Calculated properties

When HfNi6Ge6 (#191) is calculated with PBEsol, the V/N is 13.1 Å3/atom. We ran CHGNet 0.3.0 (machine-learned potential) on Ba3ScCa2O9 (#164) (remark: without LO-TO splitting) and found that its highest optical phonon frequency at Γ is 645 cm-1. When PbO2 (#62) (+2% uniaxial strain along [010]) is calculated with r2SCAN, the V/N is 13.5 Å3/atom. As measured, unstrained PbO2 (P42/mnm) has a volume of 13.88 Å³/atom (diffraction). When HfZrPtS3Se3 (#8) is calculated with PET-OMAD-S+D3(BJ) (machine-learned potential), the formation energy per atom is -1.11 eV per atom. When Ni (#225) (-0.75% uniaxial strain along [111]) is calculated with r2SCAN, the magnetic moment per atom is 0.72 μB/atom. Measurements on unstrained Ni (Fm-3m) find a saturation moment per atom of 0.6 μB (bulk). When KU2S6 (Immm) is calculated with MACE-MPA-0 (machine-learned potential), the formation energy per atom is -1.19 eV per atom. We ran PET-OMat-S (machine-learned potential) on Ba5Ga (#123) and found that its G_VRH is 7.55 GPa, its Hill-averaged Young's modulus is 18.36 GPa, its elastic constant C11 is 26.45 GPa, its elastic constant C12 is 2.66 GPa, its elastic constant C13 is 5.59 GPa and its elastic constant C33 is 17.44 GPa. When NbMo2S4 (#12) is calculated with PET-OMat-S (machine-learned potential), the formation energy per atom is -0.77 eV per atom. When CSe2 (#62) is calculated with MGGAC, the computed direct gap E_g,dir is 3.146 eV. We ran rev-vdW-DF2 on HfZrVS6 (#146) and found that its DOS within ~0.2 eV of E_F is 0.518 states/eV per atom, its spin polarization around the Fermi energy is 96.93 % and its maximum local spin moment is 1.008 μB. When thortveitite-type Lu2Si2O7 (at 3 GPa) is calculated with LDA, the electron effective mass m* is 0.48 mₑ. We ran r2SCAN+rVV10 on Hf4NbS8Te2 (#156) (-1% uniaxial strain along [11-20]) and found that its lattice parameter along the a axis is 3.633 angstrom, its cell length c is 30.60 angstrom, its ρ_calc is 6.297 g/cc, its ⟨d_NN⟩ is 2.567 angstrom, its d_min(Te–first shell) is 2.821 angstrom and its maximum first-shell bond length around tellurium is 2.870 angstrom. When hcp Co (#194) (spins parallel) is calculated with LDA, the DOS within ~0.4 eV of E_F is 1.247 states/eV per atom, the spin polarization around the Fermi energy is -8.68 % and the maximum local spin moment is 1.502 μB. Measurements on Co (P63/mmc) find an ordered moment of 1.72 μB (for Co, 0 K, neutron diffraction). We ran PET-OMAD-S (machine-learned potential) on Pt3AgZn2 (#123) and found that its formation energy per atom is -0.38 eV per atom. When Mo4Co3Ir3 (#156) is calculated with PBEsol, the V/N is 13.6 Å3/atom. When Hg2Zn5S7 (#119) (-1% biaxial strain in the (001) plane) is calculated with DD-PBE0, the computed band gap is 1.75 eV.